Calculated properties

monoclinic Bi4P3Cl3 (C2/m), -2.25% biaxial strain in the (001) plane, other dimensions held
functional: LDA
mean density of states in a window of roughly ±0.2 eV centred on EF: 0.319 states/eV per atom

trigonal ordered Cd0.75Hg0.25S (P3m1), +2% uniaxial strain along [11-20], other dimensions held
functional: MACE-MPA-0+D3(BJ) (machine-learned potential)
elastic strain energy: 2.252 meV per atom
uniaxial stress (+ tensile, − compressive): 1.406 GPa

rhombohedral BiFeO3 (R3c), +0.75% biaxial strain in the (0001) plane
functional: SevenNet-l3i5 (machine-learned potential)
elastic strain energy: 1.197 meV per atom
mean biaxial stress (tension positive): 1.967 GPa

baddeleyite-type HfO2
functional: PBEsol
Hill-averaged shear modulus GH: 100.5 GPa
Young's modulus (Voigt–Reuss–Hill average): 257.6 GPa
relative energy vs. the Pca21 polymorph: -20.35 meV per atom
isotropic Poisson ratio (VRH): 0.281
longitudinal sound speed in the polycrystalline material: 5.692 km s⁻¹
experiment: shear modulus = 109.2 GPa (powder, sonic resonance at room temperature), Young's modulus = 283.6 GPa (powder, sonic resonance at room temperature); HfO2 (phase not stated): Poisson's ratio = 0.2

trigonal Sn2PtSe6 (P-3m1), at 6 GPa
functional: PET-OMat-S+D3(BJ) (machine-learned potential)
average volume per atom: 21.1 A^3/atom

Mn3AgN (P-4m2)
functional: r2SCAN
remark: doubtful: it includes the strain energy of another functional's geometry
E_form: -0.33 eV atom⁻¹

orthorhombic ordered WGe0.5Si1.5 (Amm2), -1% uniaxial strain along [100]
functional: PBE
elastic strain energy: 1.965 meV per atom
uniaxial stress (+ tensile, − compressive): -4.341 GPa

RbK2CrO3 (C2/m)
functional: PBE+U
unit-cell edge length a: 7.329 Å
b-axis lattice constant: 11.41 Å
c: 6.723 Å
angle between the a and c axes of the conventional cell: 99.00 deg

rhombohedral GaP (R-3m)
functional: CHGNet 0.3.0 (machine-learned potential)
bulk modulus K: 59 GPa
experiment: GaP (F-43m): bulk modulus = 88.8 GPa (single crystal, 300 K, from single-crystal elastic constants)

fluorite-type SnO2
functional: r2SCAN
Hill-averaged shear modulus GH: 68.22 GPa
Young's modulus (Voigt–Reuss–Hill average): 186.1 GPa
E − E_rutile: 280.5 meV per atom
experiment: SnO2 (P42/mnm): shear modulus = 98 GPa (polycrystal, ultrasonic), Young's modulus = 230 GPa (typical, dense ceramic)

alpha-quartz GeO2
functional: HSE06
calculated min. direct gap: 5.174 eV
experiment: band gap = 6.6 eV (hexagonal, quartz type)

orthorhombic Na2TeO4 (Fddd)
functional: SevenNet-l3i5 (machine-learned potential)
lowest optical-branch frequency at the BZ center (negative for an imaginary mode): 41.72 1/cm

LaGa3B4O12 (R32), on the lattice of LaSc3B4O12
functional: PBE
mean nearest-neighbour (NN) spacing: 1.552 Å
average nearest-neighbor distance at the 6-coordinate Ga site: 2.099 Å

hexagonal BaCl2 (P-62m)
functional: LDA
remark: doubtful: it includes the strain energy of another functional's geometry
relative energy vs. the Pnma polymorph: 0.91 meV per atom

orthorhombic LiS2O2Cl (Imm2)
functional: PBEsol+D3
calculated min. direct gap: 2.151 eV

trigonal VFeC (P3m1)
functional: PBEsol
mean density of states in a window of roughly ±0.2 eV centred on EF: 1.031 states/eV per atom
mean carrier speed at the Fermi energy: 2.214 10⁵ m/s
spin polarization near the Fermi level: 1.84 %
maximum atom-resolved spin moment: 0.753 Bohr magnetons

tetragonal V2Se5 (I4/mmm), at 6 GPa
functional: revPBE
average volume per atom: 30.4 A^3/atom

hexagonal MoSeTe (P6_3mc)
functional: LAK
average electron effective mass: 0.49 m0

zinc-blende CuCl, +1.5% uniaxial strain along [110]
functional: PBE
lowest optical-branch frequency at the BZ center (negative for an imaginary mode): 127.3 1/cm

bcc In
functional: LDA
mean density of states in a window of roughly ±0.2 eV centred on EF: 0.455 states/eV per atom
mean carrier speed at the Fermi energy: 15.23 10⁵ m/s

cubic Li3Sb (Fm-3m)
functional: PET-OMat-S (machine-learned potential)
bulk modulus K: 32 GPa

orthorhombic Sr2ScMnO5F (Pmmm)
functional: MACE-MPA-0 (machine-learned potential)
remark: not the ground state
Hill-averaged shear modulus GH: 83.86 GPa
Young's modulus (Voigt–Reuss–Hill average): 204.6 GPa
isotropic Poisson ratio (VRH): 0.220
longitudinal sound speed in the polycrystalline material: 6.970 km s⁻¹
S-wave velocity of the polycrystalline material: 4.176 km s⁻¹
ΘD (elastic): 586.2 K

GeHfCSn (P3m1)
functional: LAK
mean density of states in a window of roughly ±0.2 eV centred on EF: 0.446 states/eV per atom

monoclinic Au3Sn3Si (Cm)
functional: PET-OMat-S (machine-learned potential)
average volume per atom: 23.4 A^3/atom

TiIrCo2Si4 (Pm)
functional: SevenNet-l3i5 (machine-learned potential)
lowest optical-branch frequency at the BZ center (negative for an imaginary mode): 82.79 1/cm

Cu3Au-type Pt3Zn
functional: PET-OMAD-S (machine-learned potential)
remark: without LO-TO splitting
top zone-centre optical mode: 192 1/cm

cubic YAl3N4 (P-43m)
functional: rVV10
average volume per atom: 12.5 A^3/atom

tetragonal ordered Ge0.75Si0.25 (P-4m2)
functional: vdW-DF
Hill-averaged shear modulus GH: 42.92 GPa
Young's modulus (Voigt–Reuss–Hill average): 102.7 GPa
C11: 121.6 GPa
C12: 13.86 GPa
C13: 34.48 GPa
C33: 97.65 GPa

orthorhombic K2Te3 (Pnma), +2.25% biaxial strain in the (001) plane, other dimensions held
functional: PBE
elastic strain energy: 4.167 meV per atom
mean biaxial stress (tension positive): 0.707 GPa

tetragonal ordered Ge0.125Si0.875 (I-42m), -1.5% biaxial strain in the (001) plane
functional: HSE06@PBE
calculated min. direct gap: 1.300 eV

trigonal CdCuO2 (P3m1), +2.4% uniaxial strain along [0001]
functional: LDA
remark: doubtful
elastic strain energy: 2.772 meV per atom
uniaxial stress (+ tensile, − compressive): 3.031 GPa

orthorhombic LaPt (Cmcm)
functional: r2SCAN
average volume per atom: 25.3 A^3/atom